Q: What does SevenNet-0 (machine-learned potential) give for rhombohedral Nb2CN (R-3m) (+1% biaxial strain in the (10-10) plane)?
A: The atomic volume is 11.4 Å³/atom.

Task: estimate the LDA result for monoclinic FeTi2S4 (C2/m).
Answer: electronic DOS in a window of about ±0.2 eV centered on the Fermi energy 0.526 states/eV per atom

Task: estimate the MACE-MPA-0 (machine-learned potential) result for orthorhombic ScTaAg2Ga2 (Pmc2_1).
Answer: K0 118 GPa

Task: estimate the LDA result for MnCoTe (F-43m).
Answer: magnetization M 1.33 μB/atom

Task: estimate the PET-OMat-S (machine-learned potential) result for trigonal GaAlP2 (P3m1) (P3m1 order with 50% unlike pairs).
Answer: ΔE relative to the P3m1 ordered structure (38% unlike pairs) 0.408 meV atom⁻¹

As measured, unstrained BaZrO3 (Pm-3m) has a volume of 14.73 Å³/atom (diffraction).
Task: estimate the PBE result for cubic BaZrO3 (-0.5% uniaxial strain along [111]).
Answer: atomic volume 15.2 Å³/atom

When InF3 (R-3c) is measured, the band gap is 8.2 eV.
Q: What does PBEsol give for cubic InF3 (Pm-3m)?
A: The calculated Eg (direct) is 4.373 eV.

Q: What does PET-OMAD-S (machine-learned potential) give for C14 YOs2 (P63/mmc) (-3% biaxial strain in the (0001) plane)?
A: The E_strained − E_unstrained is 30.62 meV atom⁻¹ and the mean in-plane normal stress in the tension-positive convention is -10.23 GPa.

Task: estimate the GLLB-SC result for zinc-blende GeC (F-43m) (-1.5% biaxial strain in the (110) plane).
Answer: CBM effective mass 0.33 m0

Task: estimate the PBE result for trigonal K3Cl2Br (P-3m1) (-1% biaxial strain in the (0001) plane) (remark: without LO-TO splitting).
Answer: top zone-centre optical mode 126 1/cm

Q: What does rev-vdW-DF2 give for trigonal Ge2Mo3C3Sn2 (P3m1)?
A: The atomic volume is 17.6 Å³/atom.

Q: What does PBE give for monoclinic CoIr2NiSi4 (Pm) (at 8 GPa)?
A: The longest Si bond length in the first coordination shell is 2.722 Å and the change in cell volume is -3.790 %.

Task: estimate the r2SCAN result for trigonal HfMo5CN5 (P3m1) (-1.5% biaxial strain in the (11-20) plane).
Answer: lattice parameter a 2.869 Å, c lattice constant 16.86 Å, density ρ 10.09 g/cm3, average distance from each atom to its closest neighbor 2.166 Å, minimum first-shell distance around C 2.152 Å and longest C bond length in the first coordination shell 2.185 Å

Q: What does PBE give for monoclinic TaVO5 (Pm) (at 10 GPa) (remark: doubtful)?
A: The CBM effective mass is 1.17 m0.

Q: What does PBEsol give for a sheet of HfZrSn2S8?
A: The E_vac − E_CBM is 5.30 eV.

Task: estimate the PBEsol result for Sn2Mg3As2O2 (I4/mmm).
Answer: ΔHf -0.94 eV/atom

Task: estimate the PBEsol result for rhombohedral Na2TaNbO6 (R3).
Answer: atomic volume 12.0 Å³/atom

Q: What does PBEsol give for rhombohedral MgCd2CoO4 (R3m) (remark: not the ground state)?
A: The density ρ is 5.622 g/cm3, the average distance from each atom to its closest neighbor is 2.004 Å, the lattice parameter a is 3.347 Å, the c lattice constant is 33.98 Å and the average distance from the Co site to its 4 nearest neighbors is 1.974 Å.

Experimentally, Si0.5Ge0.5 (diamond-type random alloy, Fd-3m) has a highest zone-centre phonon of 490 cm⁻¹ (film, 300 K, Raman scattering).
Task: estimate the PET-OMat-S (machine-learned potential) result for hexagonal SiGe (P-6m2) (remark: without LO-TO splitting).
Answer: top zone-centre optical mode 448 1/cm

Q: What does PBEsol give for Ca2NCl (R-3m) (-3% uniaxial strain along [0001], other dimensions held) (remark: without LO-TO splitting)?
A: The top zone-centre optical mode is 434 1/cm.

Q: What does PBE give for cubic LiRuIn2 (Fm-3m) (+1.5% biaxial strain in the (110) plane)?
A: The lowest zone-center optical phonon frequency (negative if imaginary) is 120.9 1/cm.

Task: estimate the PBEsol result for orthorhombic Na2Mg2CS (Pmm2).
Answer: density ρ 1.867 g/cm3, average distance from each atom to its closest neighbor 2.427 Å, lattice parameter a 3.999 Å, b-axis length 4.562 Å, c lattice constant 6.761 Å and average distance from the S site to its 3 nearest neighbors 2.480 Å

In experiments on NaCl (Fm-3m), the highest zone-centre phonon is 164 cm⁻¹ (film, far-infrared transmission).
Q: What does PBEsol give for NaCl (remark: doubtful; without LO-TO splitting)?
A: The top zone-centre optical mode is 167 1/cm.

Q: What does WC give for monoclinic Ti2SiGe (P2/m) (+1.5% biaxial strain in the (001) plane)?
A: The electronic DOS in a window of about ±0.2 eV centered on the Fermi energy is 0.567 states/eV per atom.

When RuO2 (P42/mnm) is measured, the plasma energy is 5.22 eV (Drude term of Drude-Lorentz fit, bulk) and the plasma energy is 3.16 eV (in the basal plane, reflectivity).
Task: estimate the PBE result for rutile-type RuO2.
Answer: electronic DOS in a window of about ±0.2 eV centered on the Fermi energy 0.596 states/eV per atom, direction-averaged Drude plasma frequency 3.466 eV, in-plane Drude plasma frequency 3.445 eV, ωp ∥ c 3.508 eV, (ρλ)_avg over directions 12.18 10⁻¹⁶ Ω m² and basal-plane ρλ 12.62 10⁻¹⁶ Ω m²

Q: What does PBEsol give for rhombohedral Sn2GeSiO8 (R3m)?
A: The orientationally averaged effective hole mass (harmonic average) is 2.811 m0.

Task: estimate the vdW-DF-C09 result for orthorhombic GeHf2O6 (C222).
Answer: CBM effective mass 0.62 m0

Task: estimate the rev-vdW-DF2 result for Mo4S4SeTe3 (P3m1) (-1% biaxial strain in the (0001) plane).
Answer: atomic volume 20.5 Å³/atom

Q: What does PBEsol give for rhombohedral ZrGe2N4 (R3m) (-1.5% uniaxial strain along [0001])?
A: The E_strained − E_unstrained is 1.970 meV atom⁻¹ and the σ_uniaxial (tensile > 0) is -3.456 GPa.

Task: estimate the MACE-MPA-0 (machine-learned potential) result for cubic Pb2HfTiO6 (Fm-3m).
Answer: ΔHf -2.57 eV/atom

Q: What does PBEsol give for cubic TaCo2 (Fd-3m)?
A: The magnetization M is 0.19 μB/atom.

Q: What does PBE0@PBE give for trigonal W4Se7Te (P3m1) (+2% biaxial strain in the (0001) plane)?
A: The calculated energy gap is 1.70 eV.